First-principles data

Task: estimate the r2SCAN result for Pt substituting for Zr (3-fold site) in hexagonal ZrO (space group P-62m) (16.7% Pt).
Answer: lattice constant a 5.333 Å, unit cell dimension c 3.171 Å, average nearest-neighbor distance at the 3-coordinate dopant site 2.542 Å and relative change in volume per atom 1.157 %

Task: estimate the r2SCAN result for the point defect Bi_As in SC16 gallium(III) arsenide (space group Pa-3) (1 out of 16).
Answer: lattice constant a 7.015 Å, average nearest-neighbor distance at the 4-coordinate dopant site 2.704 Å and relative change in volume per atom 2.227 %

Q: What does r2SCAN give for the point defect P_Te (next to 2 Be and 2 Zn) in BeZn₃Te₄ (space group P-4m2) (1 out of 16)?
A: The lattice constant a is 4.188 Å, the unit cell dimension c is 12.03 Å, the average nearest-neighbor distance at the 4-coordinate dopant site is 2.250 Å and the relative change in volume per atom is -2.408 %.

Q: What does r2SCAN give for Ga substituting for Sb in famatinite Cu3SbS4 (space group I-42m) (1 in 4)?
A: The lattice constant a is 5.332 Å, the unit cell dimension c is 10.69 Å, the average nearest-neighbor distance at the 4-coordinate dopant site is 2.296 Å and the relative change in volume per atom is -1.969 %.

Task: estimate the r2SCAN result for Sr₄BiTe₃ (space group Pm-3m).
Answer: lattice constant a 6.738 Å

Q: What does r2SCAN give for ordered Hf₀.₅Ti₁.₅NbN₃ (space group P4/mmm)?
A: The lattice constant a is 3.085 Å and the unit cell dimension c is 13.04 Å.

Task: estimate the PBEsol result for the point defect Ga_Co in D019 WCo₃ (space group P6₃/mmc) (5.56% Ga substitution).
Answer: lattice constant a 5.073 Å, unit cell dimension c 4.066 Å, average nearest-neighbor distance at the 12-coordinate dopant site 2.551 Å and relative change in volume per atom 1.314 %

Q: What does r2SCAN give for the point defect Ba_La (15-fold site) in La₂Zn₅Sn (space group P2₁/m) (1 out of 8)?
A: The lattice constant a is 4.571 Å, the cell length b is 9.135 Å, the unit cell dimension c is 8.711 Å, the average nearest-neighbor distance at the 15-coordinate dopant site is 3.315 Å and the relative change in volume per atom is 1.629 %.

Task: estimate the r2SCAN result for In2CuAu3Sn3 (space group P3m1).
Answer: lattice constant a 4.609 Å, unit cell dimension c 11.19 Å, calculated density 10.01 g/cm^3, mean NN distance 2.763 Å and shortest nearest-neighbor distance 2.662 Å

Q: What does rVV10 give for Sb₂AsS₂ (space group C2/m)?
A: The lattice constant a is 11.00 Å, the cell length b is 4.041 Å, the unit cell dimension c is 12.72 Å and the conventional-cell β is 114.7 °.

Q: What does r2SCAN give for the point defect Mo_V in Ta₂VO₆ (space group P4₂/mnm) (1 out of 4) (remark: not the ground state)?
A: The lattice constant a is 4.813 Å, the unit cell dimension c is 9.027 Å, the average nearest-neighbor distance at the 6-coordinate dopant site is 2.126 Å and the relative change in volume per atom is 0.782 %.

Q: What does HSE06 give for Na₃AuO₂ (space group P4₂/mnm)?
A: The lattice constant a is 9.708 Å, the unit cell dimension c is 4.574 Å, the calculated density is 4.591 g/cm^3, the mean NN distance is 2.146 Å and the shortest nearest-neighbor distance is 1.997 Å.
When it is measured, a = 9.705, c = 4.578 Å (diffraction).

Q: What does PBEsol give for the point defect Sb_Fe in bcc iron (1 out of 32)?
A: The lattice constant a is 2.812 Å, the average nearest-neighbor distance at the 8-coordinate dopant site is 2.525 Å and the relative change in volume per atom is 2.740 %.

Q: What does r2SCAN give for Pb substituting for In in Pt8In2P (space group Cmmm) (1 in 6)?
A: The lattice constant a is 5.627 Å, the cell length b is 5.627 Å, the unit cell dimension c is 11.14 Å, the average nearest-neighbor distance at the 12-coordinate dopant site is 2.884 Å and the relative change in volume per atom is 0.753 %.

Task: estimate the HSE06+D3 result for SnPt₂S₄Se₂ (space group P3m1).
Answer: lattice constant a 3.619 Å and unit cell dimension c 16.70 Å

Task: estimate the PBEsol result for VW (space group Cmmm).
Answer: lattice constant a 3.066 Å, cell length b 4.401 Å, unit cell dimension c 4.250 Å, calculated density 13.60 g/cm^3, mean NN distance 2.620 Å and shortest nearest-neighbor distance 2.620 Å

Q: What does HSE06 give for Li₂B₂S₅ (space group Cmcm)?
A: The lattice constant a is 15.91 Å, the cell length b is 6.553 Å and the unit cell dimension c is 6.943 Å.
Measurements on it find a = 15.864, b = 6.433, c = 6.862 Å (diffraction, on the paper's own axes).

Q: What does r2SCAN+rVV10 give for the point defect Sc_Mo in TiMoS₂Te₂ (space group P-6m2) (1 out of 4)?
A: The lattice constant a is 3.460 Å, the unit cell dimension c is 13.08 Å, the average nearest-neighbor distance at the 6-coordinate dopant site is 2.581 Å and the relative change in volume per atom is 2.280 %.

Q: What does r2SCAN give for the point defect Cd_Al (site 1 of 2) in defect chalcopyrite HgAl₂S₄ (1 out of 10)?
A: The lattice constant a is 5.600 Å, the unit cell dimension c is 10.33 Å, the average nearest-neighbor distance at the 4-coordinate dopant site is 2.518 Å and the relative change in volume per atom is 1.626 %.

Q: What does r2SCAN give for IrCo₂Ni₃Si₆ (space group Pmm2)?
A: The lattice constant a is 2.857 Å, the cell length b is 3.393 Å and the unit cell dimension c is 14.35 Å.

Q: What does PBEsol give for a (110) film of TaMn (about 13 Å thick)?
A: The lattice constant a is 3.026 Å, the cell length b is 4.279 Å, the mean NN distance is 2.571 Å and the separation of the outermost nuclei along the surface normal is 10.70 Å.

Task: estimate the r2SCAN result for the point defect Mo_Ru in RuCuAl (space group F-43m) (12.5% Mo substitution).
Answer: lattice constant a 5.642 Å, average nearest-neighbor distance at the 4-coordinate dopant site 2.398 Å and relative change in volume per atom 0.748 %

Task: estimate the r2SCAN result for In2B2PSb3 (space group P-4m2).
Answer: lattice constant a 4.004 Å, unit cell dimension c 11.87 Å, calculated density 5.650 g/cm^3, mean NN distance 2.422 Å and average nearest-neighbor distance around Sb (CN = 2) 2.359 Å

Q: What does r2SCAN give for vanadium on the tungsten site (site 2 of 2) in W₂Ru₃Co₃ (space group P-6m2) (1 out of 6)?
A: The lattice constant a is 5.301 Å, the unit cell dimension c is 4.172 Å, the average nearest-neighbor distance at the 12-coordinate dopant site is 2.622 Å and the relative change in volume per atom is -0.786 %.